[PET-OMAD-S (machine-learned potential)] cubic intermetallic LiZnSn (F-43m, cubic): longitudinal speed of sound in a polycrystal = 3.196 km/s, transverse speed of sound in a polycrystal = 1.467 km/s, elastic Debye temperature = 185.8 K
[PBEsol] GePtO4 (I41md) (remark: without LO-TO splitting): highest zone-center phonon = 818 cm⁻¹
[PBEsol] monoclinic Cu2SnS3, uniaxial strain ∥ [001]: +0.5%: lattice constant a = 6.596 Å, lattice constant b = 11.39 Å, lattice constant c = 6.649 Å, density = 4.838 g/cm³, mean distance to the nearest neighbour = 2.295 Å, shortest distance from S to its first shell of neighbours = 2.265 Å; vs measured: Cu2SnS3 (Cc): a = 6.66, b = 11.54, c = 6.66 Å (powder, XRD, on the paper's own axes); unstrained Cu2SnS3 (monoclinic, Cc): density 4.708 g/cm³ (single crystal, X-ray density)
[PBEsol] Al3NPAs (P3m1), +0.5% biaxial strain in the (11-20) plane: energy relative to the unstrained cell = 0.400 meV/atom, mean in-plane stress, positive in tension = 0.830 GPa
[r2SCAN+SOC] tetragonal copper niobium antimonide CuNb2Sb3 (P-4m2, tetragonal), uniaxial strain ∥ [001]: +0.75%: density of states within about 0.2 eV of the Fermi level = 0.554 states/eV per atom, energy relative to the unstrained cell = 0.693 meV/atom, uniaxial stress, positive in tension = 1.374 GPa
[HSE06] orthorhombic SnGe3Si6 (Imm2, orthorhombic): volume = 22 Å³ per atom
[PBEsol] tetragonal intermetallic CoPtNi2 (P4/mmm, tetragonal): magnetic moment = 0.9 μB per atom
[PET-OMat-S+D3(BJ) (machine-learned potential)] monoclinic Mg2V2IBr7 (Cm, monoclinic) (remark: not the ground state): shear modulus (Hill average) = 11.22 GPa, Young's modulus (Hill average) = 28.35 GPa, highest zone-centre vibration of the computed cell = 276.0 cm⁻¹, energy of mixing from MgVI4 and MgVBr4 in the P2/m structure = 4.745 meV/atom, Poisson's ratio (Hill average) = 0.263
[BEEF-vdW] TiSnTaSe6 (P3m1), +2% biaxial strain in the (10-10) plane: volume = 27 Å³ per atom
[r2SCAN] HfPt2Zn (P4/mmm): density = 16.35 g/cm³, mean distance to the nearest neighbour = 2.812 Å, lattice constant a = 4.077 Å, lattice constant c = 3.875 Å, mean distance from the Pt site to its 12 nearest neighbours = 2.836 Å
[HSE06] orthorhombic intermetallic CaNiPd (Imma, orthorhombic) (remark: doubtful: it includes the strain energy of another functional's geometry): formation energy = -0.4 eV per atom
[WC] orthorhombic potassium lithium bismuth antimonide K2Li4BiSb (Pmm2, orthorhombic), uniaxial strain ∥ [001]: -0.75%: computed smallest direct gap = 0.566 eV
[HSE06] hexagonal manganese nitride Mn2N (P63/mmc, hexagonal), under 6 GPa pressure: computed band gap = 0.0 eV
[LDA] rhombohedral CaMgAsCl (R-3m, rhombohedral), under 3 GPa pressure: volume = 22 Å³ per atom
[HSE06] tetragonal intermetallic CaAgGaAl2 (I4mm, tetragonal) (remark: without LO-TO splitting): highest zone-center phonon = 267 cm⁻¹
[BEEF-vdW] Mo4InB2P (P-6m2): computed band gap = 0.0 eV
[LDA] TaRuCoAl (P4mm): density of states within about 0.2 eV of the Fermi level = 0.584 states/eV per atom, mean Fermi velocity = 3.004 10⁵ m/s
[r2SCAN] V2NP (P63/mmc): density = 5.592 g/cm³, mean distance to the nearest neighbour = 2.135 Å, lattice constant a = 3.040 Å, lattice constant c = 10.89 Å, mean distance from the P site to its 6 nearest neighbours = 2.442 Å
[evGW0@r2SCAN] trigonal Al2BP2As (P3m1, trigonal), -1.5% (10-10) biaxial strain, out-of-plane dimension fixed: computed smallest direct gap = 2.353 eV
[BEEF-vdW] triclinic francium silver gold sulfide Fr2AgAu5S4 (P-1, triclinic) (remark: doubtful: the cell and its end members may not have kept one structure): energy of mixing from FrAg3S2 and FrAu3S2 in the P-3m1 structure = -3.703 meV/atom
[PBEsol] monoclinic PdSeO4 (C2/c, monoclinic), uniaxial strain ∥ [100]: +3.6%, transverse dimensions constant: lowest optical phonon at the zone centre (negative if imaginary) = 91.54 cm⁻¹, mean electronic relative permittivity = 4.718, long-wavelength refractive index (mean over directions) = 2.172
[HSEsol] monoclinic Cu2AlInW4O16 (C2, monoclinic): electron effective mass = 1.61 electron masses
[HSE06] tetragonal strontium nickel tin germanide SrNiSnGe2 (I4mm, tetragonal): formation energy = -0.4 eV per atom
[HSE06+D3] YHBrI (P63mc), at 2 GPa: change in volume = -8.007 %